H5PtSr2 (Cmmm) by r2SCAN -> net magnetization 0.00 μB per atom
F4Mn2O2Ti (P42nm) by r2SCAN+U -> ΔHf -3.03 eV per atom
beta-gallium oxyhydroxide (Pmn21) by r2SCAN -> ρ 5.41 g/cm^3, atomization energy per atom 4.42 eV per atom; vs experiment: GaO(OH) (orthorhombic, Pnma): density 5.2 g/cm³
SrBe(OH)4 (P21) by r2SCAN -> atomic volume 8.9 Å³/atom; vs experiment: SrBe(OH)4 (I41/acd): volume 9.79 Å³/atom (293 K, diffraction)
YAlB4 (Cmmm) by r2SCAN -> ρ 4.32 g/cm^3, energy above the convex hull of competing phases 15 meV/atom, atomization energy per atom 5.95 eV per atom, electronic DOS g(EF) 0.11 per eV per atom
Ca2H5Ir (P4/nmm) by r2SCAN -> theoretical band-gap energy 1.00 eV
CsInTe2 (I4/mcm) by r2SCAN -> modulus of elasticity in shear 10 GPa, E 24 GPa
Ga4MnPd (P42/mmc), transition: Néel by PBE force theorem -> Curie-Weiss temperature ΘCW from force-theorem exchange parameters -245 K, force-theorem magnon bandwidth 210 meV, force-theorem magnon velocity 49.5 km s⁻¹
AgF6KNi (F-43m) by r2SCAN -> high-frequency dielectric constant ε∞ (r2SCAN) 2.86
BiNaO8Se2 (C2/m) by HSE06 -> theoretical band-gap energy 4.64 eV
BrI5PdRb2 (I4mm) by HSE06 -> theoretical smallest direct band-gap energy Eg,dir 0.41 eV
LaRu3Ge2 (P6/mmm) by r2SCAN -> ΔHf -0.46 eV per atom
BaB2O4 (BBO) (P212121) by DD-r2SCANH with spin-orbit coupling -> theoretical band-gap energy 8.50 eV; vs experiment: BaB2O4 (β, R3c): band gap 6.24 eV (single crystal, 298 K, indirect, optical absorption edge)
O6P2Pd (Pmna) by PBE -> ρ 3.36 g/cm^3, energy above the convex hull of competing phases -55 meV/atom, atomization energy per atom 4.96 eV per atom
TlSbF6 (Fm-3m) by r2SCAN -> ρ 3.57 g/cm^3, energy above the convex hull of competing phases 35 meV/atom, atomization energy per atom 3.68 eV per atom
CoFO3P (Cmc21) by r2SCAN+U+rVV10 -> net magnetization 0.00 μB per atom